KGaOS in No. 25
functional: SevenNet-0 (machine-learned potential)
ΔEf: -1.25 eV per atom

Cd2HgSe2Te in P3m1
functional: MGGAC
mh* (harmonic average over directions): 0.255 m₀
median ħω of optical transitions: 5.182 eV

TiWRu₃Al₃ in No. 25
functional: DFT-r2SCAN
remark: doubtful: a label or description may not fit the structure that was computed
⟨d⟩ from the W site to its 14 NNs: 2.877 Å

hexagonal close-packed Ta
functional: DFT-PBEsol
DOS near EF (about ±0.2 eV): 1.287 states/eV per atom

Ta₂Zn₃Al₃ in No. 47
functional: revTPSS
DOS near EF (about ±0.2 eV): 0.328 states/eV per atom

InAlS₃ in No. 221
functional: DFT-PBEsol
remark: doubtful
DOS near EF (about ±0.2 eV): 0.936 states/eV per atom

Hf₄TiNbN₆ in No. 156
functional: DFT-PBEsol
cell volume per atom: 10.9 Å³ per atom

Sn3Bi6SbAs2 in C2/m
functional: LAK
DOS near EF (about ±0.4 eV): 0.505 states/eV per atom

ordered Cd₂Mg₀.₅Hg₀.₅BeTe₄ in No. 44
functional: DFT-HSE06
theoretical band gap: 1.69 eV

Li₂IrBr₂Cl₄ in No. 2, +2% biaxial strain in the (001) plane
functional: r2SCAN+D3(BJ)
unit-cell parameter a: 6.321 Å
unit-cell parameter b: 6.409 Å
c lattice constant: 6.670 Å
calculated density: 4.246 g/cm³
average nearest-neighbour interatomic distance: 2.403 Å
shortest Br–X distance (X in the first shell): 2.459 Å

rock-salt ScN in Fm-3m
functional: DFT-r2SCAN
cell volume per atom: 11.5 Å³ per atom
lab value: volume 10.94 Å³/atom (diffraction)

Ga4P3Bi in I-42m
functional: DFT-PBEsol
cell volume per atom: 22.4 Å³ per atom

Sr₄CuAuAs₂ in No. 123, P4/mmm order with 33% unlike pairs
functional: DFT-HSE06
theoretical band gap: 0.00 eV

Ti₂TaSn in No. 131
functional: HLE17
DOS near EF (about ±0.2 eV): 1.820 states/eV per atom

Pd₅Au in No. 12
functional: DFT-PBEsol
wavenumber of the lowest-lying optical phonon at the Brillouin zone centre (negative if imaginary): 98.60 cm-1

laitakarite (Bi₄Se₃), -1.2% uniaxial strain along [0001]
functional: HSE06+D3(BJ)
strain energy Es: 0.474 meV/atom
σ_uniaxial (tensile > 0): -0.457 GPa

La₄YZr₃Bi₂Sb₂ in No. 5
functional: DFT-r2SCAN
ΔEf: -0.83 eV per atom

Hf₃Rh₂AuAl₃ in No. 189
functional: DFT (LDA)
DOS near EF (about ±0.2 eV): 0.318 states/eV per atom

CoPt2Ni8 in C2/m, -0.5% biaxial strain in the (010) plane
functional: DFT-HSE06
DOS near EF (about ±0.4 eV): 0.357 states/eV per atom
spin polarisation of the electronic states near the Fermi level: -38.96 %
largest local magnetic moment (spin contribution): 2.162 Bohr magnetons

Sb₂SnTeSe₄ in No. 1
functional: PET-OMAD-S+D3(BJ) (machine-learned potential)
ΔEf: -0.07 eV per atom

Cd₄HfSiO₈ in No. 10
functional: SevenNet-l3i5+D3(BJ) (machine-learned potential)
wavenumber of the lowest-lying optical phonon at the Brillouin zone centre (negative if imaginary): -163.2 cm-1

Mg₂Al₂Se₅ in No. 164, at 1 GPa
functional: SCAN+rVV10
mh* (harmonic average over directions): 0.674 m₀

CoFeAs in F-43m
functional: r2SCAN+SOC
remark: doubtful
DOS near EF (about ±0.2 eV): 1.377 states/eV per atom
largest local magnetic moment (spin contribution): 2.623 Bohr magnetons
maximum absolute local orbital moment: 0.069 Bohr magnetons

MoN in Pnma
functional: MACE-MPA-0 (machine-learned potential)
ΔEf: -0.38 eV per atom
lab value: MoN (phase not stated): formation enthalpy -70 kJ/mol